Formula & Symmetry & Case & measured & Functional & V/N [Å^3/atom] \\
\hline
ordered In$_{0.5}$Ga$_{0.5}$P & Pmn2$_{1}$ & ε_[100] = +2%, uniaxial & - & MACE-MPA-0+D3(BJ) (machine-learned potential) & 23.2 \\
ordered Sn$_{0.5}$Ge$_{0.25}$Si$_{0.25}$O$_{2}$ & P2/m & - & - & PET-MAD-S 1.6 (machine-learned potential) & 10.3 \\
KBiO$_{2}$ & R-3m & - & KBiO2 (C2/c): volume 18.92 Å³/atom (diffraction) & r2SCAN+SOC & 17.5 \\
ordered InP$_{0.5}$As$_{0.5}$ & I-42d & ε_[001] = +1.5%, uniaxial & - & GGA-PBEsol & 26.8 \\
cubic LaNiO$_{3}$ & - & external pressure of 3 GPa & LaNiO3 (R-3c) at ambient pressure: volume 11.30 Å³/atom (diffraction) & MACE-MPA-0 (machine-learned potential) & 11.5 \\
Fe4MgPb & P-6m2 & at 10 GPa & - & EAM (force field) & 15.4 \\
ordered Ge$_{0.25}$Sn$_{0.75}$O$_{2}$ & C2/m & - & - & GGA-PBEsol & 11.5 \\
2H-AgCoO2 & P63/mmc & - & - & GGA-PBE & 11.2 \\
HfSiO$_{4}$ & P2$_{1}$/c & - & HfSiO4 (I41/amd): volume 10.73 Å³/atom (diffraction) & MACE-MPA-0 (machine-learned potential) & 10.1 \\
InAl$_{2}$NAs$_{2}$ & I-4m2 & - & - & PET-OMat-S (machine-learned potential) & 19.7 \\
In6Te3Se2S & Cm & - & - & MACE-MPA-0+D3(BJ) (machine-learned potential) & 32.1 \\
LaAl$_{4}$ & I4/mmm & - & - & PET-OMat-S (machine-learned potential) & 21.3 \\